Simulation summary

According to DFT-r2SCAN, Ni₂Pd₇Sb [P4/nmm, no. 129] has a V/N of 14.6 Å3/atom.
At the r2SCAN+rVV10 level, GaF3 [P6322] shows a magnetization M of 0.00 μB per atom.
According to DFT-r2SCAN, V₅NiIn₂ [I4/mcm, no. 140] has a V/N of 15.7 Å3/atom.
At the r2SCAN+rVV10 level, Cs₃RbCdCr₃Br₁₂ [R3̄, no. 148] shows a largest site-resolved magnetic moment of 3.59 Bohr magnetons, a saturation magnetisation μ_0M_s of 0.23 T and an energy of the lowest non-ferromagnetic order relative to the ferromagnetic state of 35 meV per magnetic atom.
At the HSE06, on r2SCAN's cells level, CaMgCu₂As₂ [R3̄m, no. 166] shows a pressure coefficient of the HSE06 band gap of -20.8 meV per GPa and a derivative of the HSE06 energy gap with respect to ln V of 1.50 eV.
According to DFT-r2SCAN, FeBe₄Al [F4̄3m, no. 216] has a magnetization M of 0.00 μB per atom.
According to r2SCAN+rVV10, GaAl₂MoTe₆ [C2, no. 5] has a magnetization M of 0.00 μB per atom.
According to DFT-r2SCAN, Be₄Al₇BO₁₆ [P1, no. 1] has a V/N of 7.9 Å3/atom.
According to GW (G0W0@r2SCAN), P₂O₅ [C2, no. 5] has a calculated bandgap of 9.10 eV. Experiment gives P2O5 (amorphous) an optical gap of 8.6 eV (UV absorption edge).
At the r2SCAN+U+rVV10 level, schafarzikite (FeSb₂O₄) shows a bulk modulus of 58 GPa. In the lab, it shows a bulk modulus of 49 GPa (298 K, high-pressure X-ray powder diffraction).
According to r2SCAN+U, Fe₆InRh₅O₁₈ [P3, no. 143] has an E_form of -1.40 eV/atom.
At the DFT-r2SCAN level, NaAu3Al4 [P4/mmm] shows a magnetization M of 0.00 μB per atom.
At the r2SCAN+U level, CoSc₂ZrO₆ [P1, no. 1] shows a mass per unit volume of 4.72 g/cm3 and an E_compound − E_competing phases of 30 meV/atom.
At the DFT-r2SCAN level, PdZrO₃ [P1̄, no. 2] shows a calculated direct gap E_g^dir of 0.92 eV.
At the r2SCAN+rVV10 level, defect stannite ZnIn₂Se₄ shows a calculated direct gap E_g^dir of 1.34 eV. In the lab, ZnIn2Se4 (I-42m) shows a band gap of 2.0 eV (film, 295 K, optical absorption).
According to r2SCAN+rVV10, YbGeN₂ [I4̄2d, no. 122] has a bulk modulus of 128 GPa.
At the DFT-r2SCAN level, Sr₂RhSe₃F [P2₁/c, no. 14] shows a V/N of 23.7 Å3/atom.
According to r2SCAN+U, by a search for non-collinear orders, KFeO₂ [Pna2₁, no. 33] has a M_tot (noncollinear) of 0.00 μB per formula unit.
According to r2SCAN+rVV10, RuSnSi₂As₅ [Cmce, no. 64] has an E_form of -0.15 eV/atom.
According to r2SCAN+U+rVV10, Fe₈O₉(OH)₆ [C2/m, no. 12] has a V/N of 9.6 Å3/atom.
According to r2SCAN+rVV10, PmP₂O₆Br [P2₁/c, no. 14] has a V/N of 16.0 Å3/atom.
According to DFT-r2SCAN, CaCoCrVSe₆ [Cm, no. 8] has an E_form of -0.96 eV/atom.
At the r2SCAN+rVV10 level, MoSiO₅ [P2₁, no. 4] shows a V/N of 12.8 Å3/atom.
According to DFT-r2SCAN, Sc₃Sn₄B [C2, no. 5] (remark: the magnetic order is undecided) has a magnetization M of 0.01 μB per atom.
According to DFT-r2SCAN, Sn₃BN₅ [Pnma, no. 62] has a magnetization M of 0.00 μB per atom.
According to r2SCAN+U, ZnMnO₂ [P3m1, no. 156] has an energy lowering from the most stable collinear to a spiral spin structure of 5.1 meV per magnetic atom and a deviation from collinearity of the nearest mutually rotated spins in the spin spiral of 69 deg.
According to DFT-r2SCAN, Re₂FeB₆ [P6₃/mmc, no. 194] has a shear modulus G of 268 GPa and a Young's modulus E of 630 GPa.
According to r2SCAN+rVV10, Mg₂SnMoSe₆ [R3̄m, no. 166] has a mass per unit volume of 4.86 g/cm3, an E_compound − E_competing phases of 306 meV/atom, a cohesive energy of 3.57 eV/atom and a D(E_F) of 0.37 per eV per atom.
At the DFT-r2SCAN level, MgFeAg₂ [Cmcm, no. 63] (remark: the magnetic order is undecided) shows a magnetization M of 0.69 μB per atom.
According to r2SCAN+U, La₂Cu(SeO₃)₄ [P2₁/c, no. 14] has a largest site-resolved magnetic moment of 0.70 Bohr magnetons, a saturation magnetisation μ_0M_s of 0.00 T and an energy of the lowest non-ferromagnetic order relative to the ferromagnetic state of -1 meV per magnetic atom.
According to r2SCAN+rVV10, Ir₂WTe₆ [P2₁/m, no. 11] has a mass per unit volume of 9.78 g/cm3, an E_compound − E_competing phases of 93 meV/atom, a cohesive energy of 4.46 eV/atom and a D(E_F) of 0.48 per eV per atom.
According to DFT-r2SCAN, YNi3Al4O12 [Im-3] has a mass per unit volume of 5.25 g/cm3, an E_compound − E_competing phases of 53 meV/atom and a cohesive energy of 5.83 eV/atom.